First-principles data

Compound, Symmetry, System, Functional, Remark, Result, experiment
Cd5SeTe4, I-4m2, -, MACE-MPA-0 (machine-learned potential), -, shear modulus (Hill average) 11.95 GPa; Young's modulus (Hill average) 32.10 GPa; elastic constant C11 54.14 GPa; elastic constant C12 17.92 GPa; elastic constant C13 29.51 GPa; elastic constant C33 43.96 GPa, -
AGS, "P-4m2, tetragonal", -, r2SCAN0, -, volume 21 Å³ per atom, AgGaS2 (I-42d): volume 21.15 Å³/atom (diffraction)
Ru4WTi5, "P4/mmm, tetragonal", using the V5WRu4 cell parameters, PET-OMat-S (machine-learned potential), -, shear modulus (Hill average) 117.3 GPa; Young's modulus (Hill average) 308.7 GPa; elastic constant C11 460.5 GPa; elastic constant C12 190.5 GPa; elastic constant C13 182.8 GPa; elastic constant C33 484.5 GPa, -
InAlLa2O6, "R-3, rhombohedral", using the La2ScAlO6 cell parameters, HSE06 hybrid DFT, -, theoretical smallest direct gap 6.423 eV; median energy of the optical transitions 10.67 eV, -
Zn2Hg2STe3, "R3m, rhombohedral", -, Stillinger-Weber (force field), -, volume 28 Å³ per atom, -
Nb3Co3Pt2, Pmm2, -, HSE06 hybrid DFT, doubtful: it includes the strain energy of another functional's geometry, formation energy -0.3 eV per atom, -
FeCuBr2I2, "P1, triclinic", -, HSE06 hybrid DFT, -, theoretical band gap 2.0 eV, -
C4S6, P21/c, at 3 GPa, r2SCAN+D4, -, hole mass (harmonic mean over directions) 0.942 m_e, -
PdY2Ge, "P2_1/m, monoclinic", -, r2SCAN meta-GGA, -, density of states within about 0.2 eV of the Fermi level 0.255 states/eV per atom, -
Ca3V2O8, C2, -, DFT (PBEsol), -, mean distance from the Ca site to its first shell of neighbours 2.602 Å, -
W2ZrS5Te, P3m1, -, r2SCAN meta-GGA, -, density of states within about 0.2 eV of the Fermi level 0.222 states/eV per atom, -
Y2SeO6, "I-42m, tetragonal", using the Y2SO6 cell parameters, G0W0+BSE, -, binding energy of the lowest direct exciton 1.436 eV; refractive index at 589 nm with excitons 1.889, -